DFT results

| Formula | Symmetry | Case | Functional | Remark | Calculated bandgap [eV] | observed |
|---|---|---|---|---|---|---|
| CSbTi2 | #194 | - | OFR2 | - | 0.0 | - |
| Pb4SSe2Te | #10 | - | TPSSh | - | 0.6 | - |
| Bi2GeSe4 | #166 | ε_biax = +1.6% in the (0001) plane, all other strains zero | OFR2 | - | 0.0 | - |
| SiGe3 | P3m1 | +3% biaxial strain in the (0001) plane, other dimensions held | SCAN | - | 0.0 | - |
| C10H6Ga2F4N4 | C2/m | -1.5% uniaxial strain along [001] | HSE06+D3(BJ) | - | 4.9 | - |
| Ag2HgSnSe3Te | Cm | - | HSE12 | - | 0.7 | - |
| AgAs2Ca2Hg | #187 | - | HSE | - | 0.0 | - |
| CaNb2S6 | #12 | - | HSE | - | 1.7 | - |
| Cd3HgS4 | Amm2 | +1.5% biaxial strain in the (010) plane, other dimensions held | HSE | - | 1.7 | - |
| M'-O4TaY | - | applied [010]–[001] shear of +3.6% | DD-r2SCANH | - | 6.7 | O4TaY (P2/c): optical gap = 5.1 eV (at an unstated temperature, from absorption and luminescence, on a powder) |
| Ca5Li3Pt3Sr | #8 | - | HSE | - | 0.0 | - |
| CSSc2 | #115 | - | HISS | doubtful | 0.4 | - |
| AgCuNa2Te2 | #187 | - | HSE | - | 1.2 | - |
| BaS3V | #221 | under 6 GPa | PBEsol+DMFT | - | 0.0 | - |
| tetragonal BMo2 | - | - | SG4 | - | 0.0 | band gap = 0 eV (a metal, no gap) |
| CaAl2S4 | I422 | - | HSE | - | 4.7 | CaAl2S4 (Fddd): band gap = 4.63 eV (single crystal, 300 K, optical energy gap) |
| BaCaHf2O6 | #25 | - | vdW-DF-cx | - | 3.5 | - |
| In2Se4Zn | #160 | +2% (0001) biaxial strain | HSE06+D3 | - | 0.8 | unstrained In2Se4Zn (I-4): band gap = 1.82 eV |
| AsNaRh | #198 | - | HSE | - | 0.0 | - |
| Pb3SSeSnTe2 | #25 | Pmm2 chemical order, 46% hetero-pairs | GGA-PBEsol | doubtful: the cell's symmetry or starting geometry may have kept it from a lower structure | 0.0 | - |
| GeNbTa | #139 | - | rev-vdW-DF2+SOC | - | 0.0 | - |
| Al4InN7Sc2 | #160 | - | GW (G0W0 from HSE06) | - | 3.0 | - |
| Cu3NbSeTe3 | #160 | - | HSE | - | 1.6 | - |
| CMgNb2 | #160 | - | r2SCAN+rVV10 | - | 0.0 | - |